r²SCAN gives TiTaC$_2$ (titanium tantalum carbide) in P4/mmm an elastic Debye temperature of 723.5 K.

HSE06@PBE predicts that GaNbO$_4$ (gallium niobium oxide) in P2$_1$/c has a theoretical smallest direct gap of 4.280 eV.

PBE predicts that WTiCN in P2/m has a density of states within about 0.2 eV of the Fermi level of 0.518 states/eV per atom.

When SrTiO3 (Pm-3m) is measured, the band gap is 3.2 eV (powder, photoelectrochemical photocurrent spectrum). GW (G0W0 from PBE) predicts that cubic SrTiO3 in Pm-3m has a theoretical band gap of 3.30 eV.

PBE predicts that Sr$_2$TiSnO$_6$ (strontium titanium tin oxide) in Fm$\bar{3}$m (lattice parameters set to Ba$_2$TiSnO$_6$ values) has a shear modulus (Hill average) of 78.38 GPa, a Young's modulus (Hill average) of 193.4 GPa, an elastic constant C11 of 222.3 GPa, an elastic constant C12 of 70.30 GPa and an elastic constant C44 of 80.02 GPa.

PET-OMat-S (machine-learned potential) predicts that KNaCl2 in P-3m1 (+0.75% biaxial strain in the (0001) plane) has an energy relative to the unstrained cell of 0.392 meV/atom and a mean in-plane stress, positive in tension of 0.298 GPa.

PBE+D3(BJ) predicts that Al$_2$NP in R3m (remark: without LO-TO splitting) has a highest zone-center phonon frequency of 646 cm-1.

r2SCAN+D3(BJ) predicts that Hf$_2$ZrTaSe$_8$ (hafnium zirconium tantalum selenide) in P2/m (-1% [010] uniaxial strain) has a volume of 24.1 Å³/atom.